| crystal | symmetry | case | expt. | method | remark | result |
|---|---|---|---|---|---|---|
| CoBiS (cobalt bismuth sulfide) | Pmn21 | - | - | GGA-PBEsol | - | DOS within ~0.2 eV of EF 0.468 states/eV per atom; shear modulus (VRH average) 63.49 GPa; modulus of elasticity (Hill average) 161.4 GPa; isotropic Poisson ratio (VRH) 0.271; longitudinal sound speed in the polycrystalline material 4.632 km/s; polycrystalline shear wave velocity 2.595 km/s |
| Hf2CrN3 (hafnium chromium nitride) | Immm | - | - | r²SCAN | - | DOS within ~0.2 eV of EF 0.244 states/eV per atom; spin polarization ratio near the Fermi energy -10.18 %; maximum local spin moment 2.686 μB |
| PdNb2S4TeSe | Cm | - | - | LDA | doubtful: it includes the strain energy of another functional's geometry | E_f -0.9 eV per atom |
| Nb4Cu | Fmmm | - | - | GGA-PBEsol | - | theoretical energy band gap 0.0 eV |
| Hf2IrPtCu2Al2 | P-4m2 | - | - | r²SCAN | - | DOS within ~0.2 eV of EF 0.469 states/eV per atom |
| Al3B2P5 | Imm2 | - | - | LDA | - | cell volume per atom 16 Å³ per atom |
| Sc4IrAg3 intermetallic | P4/mmm | - | - | r2SCAN+SOC | - | theoretical energy band gap 0.0 eV |
| MoCu2Ni intermetallic | P4/mmm | at the lattice parameters of MoRu2Ni | - | GGA-PBEsol | - | lowest ω_opt(Γ) (< 0 if imaginary) 113.1 1/cm |
| Nb3In intermetallic | Cmmm | - | Nb3In (Pm-3n): volume = 18.64 Å³/atom (diffraction) | MS-B86bl | - | cell volume per atom 19 Å³ per atom |
| WMo2C3 | Amm2 | - | - | GGA-PBEsol | - | lowest ω_opt(Γ) (< 0 if imaginary) 160.9 1/cm; λe-ph 0.168; mean free path of electrons at 300 K 22.70 nm |
| W3N (tungsten nitride) | P6322 | - | - | r²SCAN | - | DOS within ~0.2 eV of EF 0.480 states/eV per atom |
| InGaAs2 (indium gallium arsenide) | Cmmm | - | - | r²SCAN | - | average distance from Ga to its 4 nearest neighbors 2.476 Å |